Calculated properties

## rock-salt lead telluride in Fm-3m
BEEF-vdW results
v_L: 2.95 km/s
transverse speed of sound: 1.72 km/s
Θ_D: 164 K
lab value: longitudinal speed of sound 2807 m/s, transverse speed of sound 1600 m/s, or 1.6 km/s (NaCl type), Debye temperature 125 K (cubic, single crystal)

## cubic zirconium tungstate in P213
optB88-vdW results
lattice parameter a: 9.252 angstrom
lab value: a = 9.149 Å (298 K, powder X-ray diffraction)

## silver niobate (AgNbO3) in Pbcm
hybrid DFT (HSE06) results
lattice parameter a: 5.582 angstrom
lattice parameter b: 5.649 angstrom
lattice constant c: 15.560 angstrom
lab value: a = 5.547, b = 5.604, c = 15.642 Å (polycrystal, 295 K, on the paper's own axes)

## alpha-InCl in P213
revTPSS results
calculated bandgap energy: 2.0 eV

## CaTe2O5 in P21/c
r²SCAN+rVV10 results
atomic volume: 17 Å3/atom
lab value: volume 16.87 Å³/atom (293 K, diffraction)

## AlB2-type titanium diboride, using the r²SCAN-relaxed structure
RPA results
atomization energy per atom: 6.31 eV per atom
lab value: cohesive energy 1860 kJ/mol

## sodium chlorate (NaClO3) in P213
DFT (r2SCAN) results
lattice parameter a: 6.539 angstrom
lab value: a = 6.576 Å (single crystal, 298.2 K, X-ray diffraction)

## B2 RuHf in Pm-3m
BLYP results
atomic volume: 18 Å3/atom
lab value: volume 16.77 Å³/atom (diffraction)